When tetragonal Cu9GeIn2 in No. 139 (I4/mmm-ordered, unlike-pair fraction 56%) is calculated with HSE (remark: doubtful: it includes the strain energy of another functional's geometry), the energy relative to the P4/mmm order is 4.027 meV/atom.
When Ni2Cu4Al9 in P-3m1 is calculated with SevenNet-0 (machine-learned potential), the volume is 14.5 Å³ per atom.
We ran r²SCAN on rhombohedral C3Ge3Sn4 in No. 160 and found that its volume is 19.3 Å³ per atom.
When orthorhombic SnTa5 in No. 65 is calculated with GGA-PBEsol, the volume is 18.1 Å³ per atom.
When FeAlSn in I4mm (+2.25% biaxial strain in the (001) plane, other dimensions held) is calculated with SOGGA11, the density of states within about 0.2 eV of the Fermi level is 0.242 states/eV per atom, the mean Fermi velocity is 5.037 10⁵ m/s, the spin polarisation near the Fermi level is 79.72 %, the largest spin moment on one atom is 1.234 μB, the energy relative to the unstrained cell is 8.854 meV/atom and the mean in-plane stress, positive in tension is 4.312 GPa.
When rhombohedral Ge2Sb2Sr in No. 166 is calculated with r²SCAN, the density is 5.525 g/cm³, the mean distance to the nearest neighbour is 2.898 Å, the lattice constant a is 4.275 Å, the lattice constant c is 27.14 Å and the mean distance from the Ge site to its 6 nearest neighbours is 2.969 Å.
We ran PET-OMat-S (machine-learned potential) on trigonal Cu5NiRh4 in No. 156 ((0001) plane strained biaxially by +0.5%) and found that its energy relative to the unstrained cell is 0.710 meV/atom and its mean in-plane stress, positive in tension is 1.728 GPa.
We ran LAK on Mg2Cu4SiGeS6Se2 in Cm and found that its hole mass (harmonic mean over directions) is 0.728 m_e.
When monoclinic Ca2O8Ru3 in No. 12 is calculated with HSE (remark: doubtful: the cell isn't fully relaxed), the formation energy is -1.67 eV per atom.
When orthorhombic InO7Ti2Y in No. 74 is calculated with HSE, the calculated smallest direct gap is 3.128 eV.
We ran r2SCAN+D3(BJ) on C6H16ClN in P31c (at 2 GPa) and found that its lowest optical phonon at the zone centre (negative if imaginary) is 42.55 cm⁻¹.
When Zr2Pt6B in Fm-3m is calculated with SevenNet-l3i5 (machine-learned potential), the formation energy is -0.83 eV per atom.
When rhombohedral AgC2N2Rb in No. 166 is calculated with GGA-PBEsol, the extinction coefficient at 193 nm is 0.653.
We ran r²SCAN on Cs-I and found that its elastic constant C44 is 1.22 GPa and its Poisson's ratio (Hill average) is 0.340. As measured, it has a C44 of 1.5 GPa (bcc, 298 K) and a Poisson's ratio of 0.295 (bcc, 298 K).
We ran HSEsol on trigonal Au4Cd3Nb2 in No. 164 and found that its volume is 17.9 Å³ per atom.
We ran MACE-MPA-0 (machine-learned potential) on orthorhombic Ir6MnRh in No. 69 and found that its shear modulus (Hill average) is 185.0 GPa, its Young's modulus (Hill average) is 469.2 GPa, its Poisson's ratio (Hill average) is 0.268, its longitudinal speed of sound in a polycrystal is 5.516 km/s, its transverse speed of sound in a polycrystal is 3.106 km/s and its elastic Debye temperature is 425.0 K.
We ran GW (G0W0@r2SCAN) on C20F18N4 in P-1 and found that its calculated band gap is 4.18 eV.
We ran rev-vdW-DF2 on triclinic F2FeS6 in No. 2 (spins antiparallel between neighbouring (010) planes) and found that its magnetic moment is 0.00 μB per atom.
When tetragonal CdN2Si in No. 122 ((001) plane strained biaxially by -2.4%) is calculated with GLLB-SC, the hole mass (harmonic mean over directions) is 1.089 m_e.
When cubic PdTe2 in No. 205 is calculated with DFT-LDA, the bulk modulus is 98 GPa. Experimentally, PdTe2 (trigonal layered CdI2-type, P-3m1) has a bulk modulus of 62.9 GPa (powder, 300 K, high-pressure XRD).
We ran PBE0@PBE on orthorhombic HfO8Sn3 in No. 65 ((100) biaxial strain, ε_∥ = -2.25%, ε_⊥ = 0) and found that its calculated smallest direct gap is 4.902 eV.
When GaCl2 in Cm is calculated with DSH, the calculated band gap is 5.69 eV.
We ran HSE on trigonal CGe5Si5Zr in No. 156 and found that its density of states within about 0.4 eV of the Fermi level is 0.264 states/eV per atom.
When TiRh in P4/mmm (-3% uniaxial strain along [001]) is calculated with r²SCAN, the volume is 14.7 Å³ per atom. Experiment gives unstrained TiRh (P4/mmm) a volume of 14.95 Å³/atom (diffraction).
We ran GGA-PBEsol on orthorhombic Al7Co2Cu2Ni3 in No. 38 ((010) plane strained biaxially by -1%) and found that its density of states within about 0.4 eV of the Fermi level is 0.385 states/eV per atom, its energy relative to the unstrained cell is 2.698 meV/atom and its mean in-plane stress, positive in tension is -3.704 GPa.
When monoclinic AuH2RbS2 in No. 6 is calculated with PBE0, the calculated band gap is 2.84 eV.
When tetragonal CoV8 in No. 139 is calculated with PET-OMat-S (machine-learned potential), the bulk modulus is 185 GPa.
When tetragonal Ag2F12Mg in No. 115 is calculated with DFT-LDA (remark: doubtful), the hole mass (harmonic mean over directions) is 5.680 m_e.
We ran HSE on orthorhombic Ni3PdPt in No. 44 (remark: doubtful: it includes the strain energy of another functional's geometry) and found that its formation energy is -0.20 eV per atom.
We ran r2SCAN+D3(BJ)-ATM on monoclinic H8NO2PSi2 in No. 14 and found that its formation energy is -0.52 eV per atom.
When Tl4SiGeS10 in P1 is calculated with PET-OMat-S (machine-learned potential), the lowest optical phonon at the zone centre (negative if imaginary) is 18.68 cm⁻¹.
We ran HSE on AgAuNiIn in P3m1 (remark: without LO-TO splitting) and found that its highest zone-center phonon is 231 cm⁻¹.